HfTiBr₆ (P-31m, no. 162) | r2SCAN+D3(BJ) | ΔE_f: -1.71 eV/atom
Mg2Sn2SbPAs2 (P1), 1 + 1 superlattice | MS-B86bl (remark: doubtful: it includes the strain energy of another functional's geometry) | ΔE_f: -0.27 eV/atom
LaFeAl3 (Pm-3m) | N12 | ΔE_f: -0.55 eV/atom
LiCuAl₂S₄ (I-4, no. 82) | r2SCAN meta-GGA | ΔE_f: -1.24 eV/atom
copper germanium sulfide (Cu₂GeS₃) (Imm2, no. 44) | TM (remark: doubtful: it includes the strain energy of another functional's geometry) | ΔE_f: -0.30 eV/atom [lab value: Cu2GeS3 (Cc): formation enthalpy = -213.7 kJ/mol (298 K, EMF with Cu4RbCl3I2 solid electrolyte)]
MoP (Pnma) | AM05 (remark: doubtful: it includes the strain energy of another functional's geometry) | ΔE_f: -0.67 eV/atom
Ba₂CaIn₂Sb₄ (C2/m, no. 12) | MACE-MPA-0 (machine-learned potential) | ΔE_f: -0.72 eV/atom
RbO (Cmce, no. 64) | r2SCAN meta-GGA | ΔE_f: -1.16 eV/atom [lab value: Rb2O2 (Immm): formation enthalpy = -472 kJ/mol, or -1.223 eV/atom (298 K)]
D03 Fe₃Ga | PET-OMat-S (machine-learned potential) | ΔE_f: -0.08 eV/atom
MgCdZnHgSe4 (Pmm2), 1 + 1 superlattice | vdW-DF-C09 (remark: doubtful: it includes the strain energy of another functional's geometry) | ΔE_f: -0.64 eV/atom
Sc2AgMg (Cmcm) | DFT (PBEsol) | ΔE_f: -0.17 eV/atom
WV₂Re₂Al (Pm, no. 6), 2 + 2 superlattice | HSE06 hybrid DFT | ΔE_f: -0.11 eV/atom